compound; symmetry; case; method; remark; result; experiment
trigonal Cs3SbAsI9; P3m1; neutral vacant Cs site (site 2 of 3), 28-atom cell; DFT (PBE); -; "calculated widest DOS gap near the Fermi level E_F 1.507 eV; calculated energy separation between the highest filled and lowest empty states 0.000 eV"; -
rhombohedral Sc4GaN5 (scandium gallium nitride); R-3m; neutral vacant Sc site (site 2 of 2), 40-atom cell; DFT (PBE); doubtful: the moment doesn't fit the electron count, so bands are partly filled on this k-mesh; "calculated widest DOS gap near the Fermi level E_F 0.592 eV; calculated energy separation between the highest filled and lowest empty states 0.000 eV"; -
HfZrTi2O8; C222; neutral Ti vacancy, 36-atom cell; DFT (r2SCAN); -; "calculated widest DOS gap near the Fermi level E_F 1.567 eV; calculated energy separation between the highest filled and lowest empty states 1.333 eV"; -
Sb2Se2Te; -; neutral Se-on-Te antisite defect in a sheet, 35-atom cell; DFT (LDA); -; "calculated widest DOS gap near the Fermi level E_F 0.580 eV; calculated energy separation between the highest filled and lowest empty states 0.580 eV"; -
WMoS2Se2; P3m1; Sb substituting for Se (next to 3 W), 1 in 8; DFT (PBEsol); -; "calculated widest DOS gap near the Fermi level E_F 0.432 eV; calculated energy separation between the highest filled and lowest empty states 0.000 eV"; WMoS2Se2 (alloy, P63/mmc): optical gap 1.74 eV (nanostructure, UV-Vis absorbance)
La3YO6; Pm; -; PBE0; -; "calculated widest DOS gap near the Fermi level E_F 6.064 eV; calculated energy separation between the highest filled and lowest empty states 6.064 eV"; -
cubic BAs; F-43m; -; DFT (r2SCAN); -; "calculated widest DOS gap near the Fermi level E_F 1.376 eV; calculated energy separation between the highest filled and lowest empty states 1.376 eV"; band gap 1.82 eV (zincblende)
hexagonal La2O3; P-3m1; neutral O vacancy (4-fold site), 30-atom cell; DFT (PBEsol); -; "calculated widest DOS gap near the Fermi level E_F 3.063 eV; calculated energy separation between the highest filled and lowest empty states 0.460 eV"; undoped La2O3 (P-3m1): band gap 5.9 eV
Ta3NbO10; Pm; neutral Nb interstitial, 28-atom cell; DFT (r2SCAN); -; "calculated widest DOS gap near the Fermi level E_F 2.003 eV; calculated energy separation between the highest filled and lowest empty states 0.000 eV"; -
GeSi5N8; Pm; O substituting for N (site 3 of 8), 1 in 16; PBE0@PBE; -; "calculated widest DOS gap near the Fermi level E_F 2.458 eV; calculated energy separation between the highest filled and lowest empty states 2.076 eV; total magnetic moment per cell 1 μB; largest atomic spin magnetic moment 0.210 μB"; -
Ga5Al2PAs6; Cm; -; hybrid DFT (HSE06); -; "calculated widest DOS gap near the Fermi level E_F 1.499 eV; calculated energy separation between the highest filled and lowest empty states 1.499 eV"; -
zinc-blende SiGe; -; neutral Si-on-Ge antisite defect, 32-atom cell; HSE06@PBE; -; "calculated widest DOS gap near the Fermi level E_F 1.128 eV; calculated energy separation between the highest filled and lowest empty states 1.128 eV"; Si0.5Ge0.5 (alloy, amorphous): optical gap 1.45 eV (film, hydrogenated a-Si,Ge:H, about 50 at.% Ge, glow discharge, Tauc plot)
orthorhombic TiGeO4; Cmmm; neutral vacant Ti site, 24-atom cell; PBE0; doubtful: the moment doesn't fit the electron count, so bands are partly filled on this k-mesh; "calculated widest DOS gap near the Fermi level E_F 2.316 eV; calculated energy separation between the highest filled and lowest empty states 0.000 eV; total magnetic moment per cell 3.749 μB; largest atomic spin magnetic moment 0.660 μB"; -
orthorhombic InAl3Sb4 (indium aluminum antimonide); Amm2; neutral vacant In site, 32-atom cell; WC; -; "calculated widest DOS gap near the Fermi level E_F 0.631 eV; calculated energy separation between the highest filled and lowest empty states 0.000 eV"; -
hexagonal WMoS4 (tungsten molybdenum sulfide); P-6m2; -; DFT (LDA); -; "calculated widest DOS gap near the Fermi level E_F 0.859 eV; calculated energy separation between the highest filled and lowest empty states 0.859 eV"; WMoS4 (alloy, P63/mmc): band gap 1.4 eV (photoluminescence at ambient conditions)
monoclinic MgZn3O4 (magnesium zinc oxide); Pm; neutral vacant Mg site, 32-atom cell; DFT (PBE); -; "calculated widest DOS gap near the Fermi level E_F 1.429 eV; calculated energy separation between the highest filled and lowest empty states 0.000 eV"; Mg0.25Zn0.75O (alloy, wurtzite, P63mc): band gap 3.8 eV (film, 300 K, optical absorption)